DFT results

compound, symmetry, system, lab value, method, remark, result
Cr₃W₂, C2/m, -, -, PET-OMat-S (machine-learned potential), -, bulk modulus 250 GPa
MgMnF₆, Fm3̄m, "spin spiral, turn angle 90°", -, HSE06, -, net moment 0.0 μB per atom
RbBrCl₂, R3̄m, "biaxially strained by +2% in the (0001) plane, cell otherwise fixed", -, GW (G₀W₀@PBE), -, theoretical smallest direct gap 5.351 eV
Sc₃RhCo₂Ge₃, Amm2, -, -, AM05, doubtful: it includes the strain energy of another functional's geometry, energy of formation -0.8 eV per atom
TcPt3O6, Cmmm, -1.5% biaxial strain in the (010) plane, -, r2SCAN, -, volume 11 Å³ per atom
AlAsO₄, P2₁, -, AlAsO4 (P3121): volume = 13.66 Å³/atom (diffraction), PBEsol, -, volume 15 Å³ per atom
AgCuAl₂S₄, I4̄2m, at 5 GPa, -, PBEsol, -, mean electron mass 0.23 electron masses
Sc₃Zn₄Si₂, P6̄2m, -, -, r2SCAN, -, elastic constant C33 185.7 GPa; elastic constant C44 96.56 GPa; Poisson's ratio (Hill average) 0.195; longitudinal speed of sound in a polycrystal 6.370 km/s; transverse speed of sound in a polycrystal 3.921 km/s; elastic Debye temperature 506.8 K
AlB₄N₅, I4̄, +1.5% axial strain in the [001] direction, -, r2SCAN, -, mean electron mass 0.41 electron masses
HgZn4S2Se3, R3m, -1.6% biaxial strain in the (10-10) plane, -, PBEsol, -, "energy relative to the unstrained cell 4.143 meV/atom; mean in-plane stress, positive in tension -1.785 GPa"
Y₃AlO₆, R3, at 12 GPa, -, HSE06@PBE, -, theoretical band gap 6.5 eV
AgAuAl, Fmm2, -, -, PBEsol, -, theoretical band gap 0.0 eV
CoNi₅Si₃, I4̄m2, in the CoPt₅Si₃ lattice, -, r2SCAN, -, elastic constant C33 108.9 GPa; elastic constant C44 42.78 GPa; Poisson's ratio (Hill average) 0.250; longitudinal speed of sound in a polycrystal 4.559 km/s; transverse speed of sound in a polycrystal 2.633 km/s; elastic Debye temperature 354.7 K
CsZnCdBO3Cl2, R3, at 0.5 GPa, -, r2SCAN, -, volume 25 Å³ per atom
ZrTaCSn, P63mc, -, -, r2SCAN, -, volume 17 Å³ per atom
CaTiCl5, C2/c, -, -, MACE-MPA-0 (machine-learned potential), -, volume 27 Å³ per atom
TiRuSi, Pnma, +2% axial strain in the [010] direction, -, mBEEF, "doubtful: the average over energy may be far from the value at the Fermi level itself, and can even change the other way", density of states within about 0.4 eV of the Fermi level 0.421 states/eV per atom
Fe₄Rh, I4/m, -, -, MS2, -, density of states within about 0.2 eV of the Fermi level 0.734 states/eV per atom; spin polarisation near the Fermi level 20.03 %; largest spin moment on one atom 2.642 μB
Ag₂SnSe₃, Cmc2₁, -1.5% isotropic strain within the (001) plane, "unstrained Ag2SnSe3 (phase not stated): band gap = 0.84 eV (77 K, photoelectric measurements)", PBE0, -, theoretical band gap 1.3 eV
K2Ga2As3, P21/c, +2.25% uniaxial strain along [100], -, PBEsol, -, "hole mass (harmonic mean over directions) 0.356 m_e; energy relative to the unstrained cell 2.536 meV/atom; uniaxial stress, positive in tension 1.402 GPa"
AgSbSe₂, P4mm, -, -, rev-vdW-DF2, -, volume 24 Å³ per atom
In₂CS, I4̄2d, -, -, HSE06, -, mean electron mass 0.11 electron masses
AlInSi₂S₆, P312, -, -, HSE06+D3, -, lattice constant a 6.049 Å; lattice constant c 6.639 Å; density 3.080 g/cm³; mean distance to the nearest neighbour 2.215 Å
Y3NiLiCuAl3, P-62c, +1.6% biaxial strain in the (0001) plane, -, PBEsol, -, "density of states within about 0.4 eV of the Fermi level 0.811 states/eV per atom; energy relative to the unstrained cell 2.423 meV/atom; mean in-plane stress, positive in tension 1.292 GPa"